Computed values

* intermetallic CoNi2Cu2 (R-3m, no. 166): revPBE calculated band gap 0.00 eV
* beta-Pb3P2O8 (R-3m): HSE06@PBE calculated band gap 4.58 eV
* lanthanum ruthenium phosphide (LaRu2P2) (I4/mmm, no. 139), +2.4% (110) biaxial strain, out-of-plane dimension fixed: WC calculated band gap 0.00 eV [experiment: unstrained LaRu2P2 (I4/mmm): band gap 0 eV (a metal, no gap)]
* ordered In0.75Ga0.25P (Amm2, no. 38), under biaxial strain of -0.75% in the (001) plane: DFT (PBE) calculated band gap 0.64 eV [experiment: In0.75Ga0.25P (P63mc): band gap 1.6 eV (nanostructure, 10 K, photoluminescence assigned to band-to-band emission)]
* In6TeSSe4, 2D sheet, uniaxial strain ε_yy = +1.6%, y in-plane and ⊥ shortest lattice vector: HSE06@PBE calculated band gap 2.05 eV
* bismuth iron aluminum oxide (Bi2FeAlO6) (R3, no. 146), [1-100] axis strained uniaxially by +1.2%: HSE06 hybrid DFT (remark: not the ground state; doubtful: the step to a band edge, which was taken from another method's bands, may not hold here) calculated band gap 3.11 eV
* Na2Cu4S3 (C2/m): DFT (PBEsol) calculated band gap 0.00 eV
* SrIn2 (P63/mmc), +1% uniaxial strain along [1-100]: DFT (PBE) calculated band gap 0.00 eV